First-principles data

Compound, Symmetry, Case, Functional, Remark, Static dielectric constant, experiment
ringwoodite (magnesium orthosilicate), -, uniaxial strain ε = -0.8% along [110], GGA-PBEsol, -, 7.7, "unstrained Mg2SiO4 (forsterite, Pnma): static permittivity = 6.22 (298 K, at 1 MHz)"
BeZnO2, "P3m1, trigonal", "under biaxial strain of +1.5% in the (0001) plane, other dimensions fixed", GGA-PBE, -, 11.7, -
CuSbOS, "R3m, rhombohedral", 8 GPa, GGA-PBE, -, 23.6, -
NaSr2AsI2, "P-6m2, hexagonal", -, GGA-PBEsol, doubtful, 11.6, -
Al4P2AsSb, "Amm2, orthorhombic", -, GGA-PBE, doubtful, 11.7, -
TiSnO4, "Pnc2, orthorhombic", uniaxial strain ε = -2.4% along [010], GGA-PBE, -, 22.3, -
NaCl-type sodium hydride, -, uniaxial strain ε = -2.4% along [001], GGA-PBEsol, -, 9.3, -
ordered Mg0.5Zn0.5Se, "P3m1, trigonal", -, GGA-PBE, -, 9.0, -
antifluorite lithium sulfide, "Fm-3m, cubic", -, AM05, -, 7.6, -
fluorite magnesium fluoride, -, -, GGA-PBE, -, 10.8, "MgF2 (P42/mnm): static permittivity = 5.289 (powder, 300 K, capacitance at 1 kHz)"
SnO2, P3221, -, GGA-PBEsol, -, 8.5, "SnO2 (cassiterite, P42/mnm): static permittivity = 14 (natural mineral, dielectric-liquid separation method)"
CsAuTe, "Pmma, orthorhombic", "under biaxial strain of -3.6% in the (001) plane, other dimensions fixed", GGA-PBEsol, doubtful, 10.6, -
CsKMgS2, P-4m2, -, GGA-PBEsol, -, 9.1, -
anatase hafnium oxide, -, -, r²SCAN, -, 12.7, HfO2 (phase not stated): static permittivity = 25 (bulk value)
marcasite-type osmium diphosphide, "Pnnm, orthorhombic", uniaxial strain ε = -1% along [100], GGA-PBEsol, doubtful, 29.8, -
Rb4HCl3, P4/mmm, "-1.5% biaxial strain in the (100) plane, other dimensions held", GGA-PBEsol, -, 8.2, -
2H-tungsten diselenide, -, -, PBE+D3(BJ), -, 13.3, static permittivity = 9 (along c)
2H-SiC, P63mc, +1.5% biaxial strain in the (10-10) plane, GGA-PBEsol, -, 10.8, "unstrained SiC (6H, P63mc): static permittivity = 9.6 (298 K)"
beta-copper(I) chloride, -, -, GGA-PBE, doubtful, 9.2, "CuCl (F-43m): static permittivity = 9.8 (298 K, at 1 kHz)"
ZrO2, P42/nmc, -2.4% biaxial strain in the (110) plane, GGA-PBE, -, 50.8, "unstrained ZrO2 (tetragonal, P42/nmc): static permittivity = 26 (ceramic, 298 K, at 100 kHz)"
LiZnN, P-43m, -, GGA-PBE, doubtful, 20.2, -
orthorhombic zinc silicon nitride, "Pna2_1, orthorhombic", uniaxial strain ε = +0.75% along [100], GGA-PBEsol, -, 9.7, -
WSSe, "P-6m2, hexagonal", "under biaxial strain of -3% in the (0001) plane, other dimensions fixed", PBE+D3(BJ), -, 13.1, -
Ba2ZrTiO6, P4mm, -, GGA-PBE, -, 70.7, -